- ordered K0.5Na0.5F (I41/amd, No. 141): DFT-r2SCAN volume per atom 15.7 Å³/atom
- Na2RaAs2 (I4/mmm): DFT-HSE06 formation energy per atom -0.70 eV/atom
- Cu2WS7 (P21): r²SCAN+rVV10 volume per atom 23.1 Å³/atom
- La4CuHg3 (P4/mmm, No. 123): DFT-r2SCAN net spin moment 0.09 Bohr magnetons per atom
- W2MoTe6 (Cmcm): r²SCAN+rVV10 volume per atom 25.7 Å³/atom
- K2Cu3P2 (R-3m, No. 166): DFT-HSE06 net spin moment 0.00 Bohr magnetons per atom
- Hf2NbRe3 (Amm2): DFT-r2SCAN volume per atom 17.8 Å³/atom
- Ni3Ge2P (Cmcm, No. 63): DFT-r2SCAN εd of occupied Ni states -2.63 eV
- CaMgCdAs2 (P3m1, No. 156): DFT-r2SCAN net spin moment 0.00 Bohr magnetons per atom
- NeSrTa2O6 (P4/mmm): DD-r²SCANH with spin-orbit coupling calculated E_gap 4.30 eV
- Mn2NiH6 (Immm, No. 71): DFT-r2SCAN maximum magnetic moment on an individual atom 2.69 μ_B, net magnetization 1.28 T, abs((N_↑ − N_↓)/(N_↑ + N_↓)) at EF 76 %, E(lowest non-FM order) − E(FM) 112 meV per magnetic atom
- PtBrCl (Cm, No. 8): r²SCAN+rVV10 volume per atom 24.6 Å³/atom
- NaCaYF6 (Imm2): DFT-r2SCAN density ρ 3.71 g/cm³, energy relative to the most stable decomposition products 25 meV per atom, cohesive energy per atom 5.47 eV/atom
- SrMg2Sb2 (P-3m1, No. 164): r²SCAN+rVV10 volume per atom 30.0 Å³/atom; vs experiment: volume = 29.96 Å³/atom (diffraction)
- K3ZnP2H (Cm, No. 8): DFT-r2SCAN density ρ 1.95 g/cm³, cohesive energy per atom 2.31 eV/atom
- LuZnFeO4 (R3m): r²SCAN+U density ρ 7.03 g/cm³, energy relative to the most stable decomposition products 32 meV per atom